Calculated properties

With r2SCAN, we obtain for In2Ag3I5 (space group C2/m) a calculated smallest direct gap of 2.101 eV.

Calculations on ThTeF2 (space group Pmmn) (-2.4% uniaxial strain along [001]) with LDA+SOC yield a calculated smallest direct gap of 1.026 eV.

With rVV10, we obtain for ordered AlSe0.25S0.75 (space group Cm) (at the lattice parameters of Ga4SeS3) a calculated smallest direct gap of 1.226 eV.

With optB86b-vdW, we obtain for In2Zn2MgSe6 (space group P1) (+2% biaxial strain parallel to (100), zero out-of-plane strain) a calculated smallest direct gap of 0.908 eV.

Calculations on CdLiTeI (space group R3m) with mTASK yield a calculated smallest direct gap of 2.785 eV.

Calculations on SiO2 (silica) (space group P2_1/c) (+1.5% biaxial strain parallel to (100), zero out-of-plane strain) with optB86b-vdW yield a calculated smallest direct gap of 5.552 eV. Experiment gives unstrained SiO2 (P42/mnm) an optical gap of 8.75 eV (single crystal, 290 K, optical absorption threshold).

With HSEsol, we obtain for ordered ZnSe0.8Te0.2 (space group I-4m2) (biaxial ε∥ = +2%, (100) plane) a calculated smallest direct gap of 1.725 eV, an energy relative to the unstrained cell of 7.002 meV/atom and a mean in-plane stress, positive in tension of 2.354 GPa.

Calculations on Zn2MgCaBa2Se6 (space group C2/m) with HSE06 yield a calculated smallest direct gap of 2.992 eV.

Calculations on Mg2CuGaSe4 (space group I-42m) (+2.4% uniaxial strain along [110], other dimensions held) with HSE06 yield a calculated smallest direct gap of 2.119 eV.

Calculations on Ta2CaK2O7 (space group I4/mmm) with HSE06 yield a calculated smallest direct gap of 4.049 eV.

With GLLB-SC, we obtain for ordered Sc0.5Al0.5N (space group P3m1) (+2% biaxial strain parallel to (11-20), zero out-of-plane strain) a calculated smallest direct gap of 5.537 eV.

Calculations on Zr3S2Se4 (space group P-3m1) (-2% biaxial strain in the (0001) plane) with HSE06+D3(BJ) yield a calculated smallest direct gap of 1.243 eV, an energy relative to the unstrained cell of 9.426 meV/atom and a mean in-plane stress, positive in tension of -3.404 GPa.

With HSE06, we obtain for ScSbO4 (space group P2_1/c) a calculated smallest direct gap of 4.021 eV.

Calculations on AlKGeO4 (space group I-4) with PBEsol yield a calculated smallest direct gap of 4.120 eV.

With HISS, we obtain for Ba2BiNbO6 (space group R-3) (-2% biaxial strain in the (0001) plane) a calculated smallest direct gap of 3.652 eV. Measurements on Ba2BiNbO6 (double perovskite, R-3) find a smallest direct gap of 3.24 eV (film, UV-vis transmission and reflection).

Calculations on Al2O3 (space group C2/m) with DD-RSH-CAM+SOC yield a calculated smallest direct gap of 8.744 eV. Experiment gives Al2O3 (sapphire, R-3c) a band gap of 9.0 eV.

Calculations on ordered GaP0.25As0.5Sb0.25 (space group P-42m) with r2SCAN yield a calculated smallest direct gap of 0.540 eV.

Calculations on MgCsSbBr6 (space group P312) (external pressure of 6 GPa) with LDA yield a calculated smallest direct gap of 2.386 eV.

Calculations on ordered Mg0.5Zn0.5S (space group P-4m2) with PBEsol+D3(BJ) yield a calculated smallest direct gap of 2.512 eV.

Calculations on LiInO2 (lithium indium oxide) (space group R-3m) with HSE06 yield a calculated smallest direct gap of 4.092 eV.

With rSCAN, we obtain for WCd2MgO6 (space group R3) ([0001], [11-20] shear strain component = +4.5%) a calculated smallest direct gap of 3.041 eV.

Calculations on AuSbS2 (space group Pm) with HSE06+D3 yield a calculated smallest direct gap of 1.656 eV.

With HSE06, we obtain for ordered Ga0.25Al0.75P0.5Sb0.5 (space group R3m) ([11-20], [1-100] shear strain component = +3.6%) a calculated smallest direct gap of 0.389 eV, an energy relative to the unstrained cell of 4.368 meV/atom and a shear stress of 1.585 GPa.

Calculations on Au2InScO6 (space group P2/m) with r2SCAN yield a calculated smallest direct gap of 1.027 eV.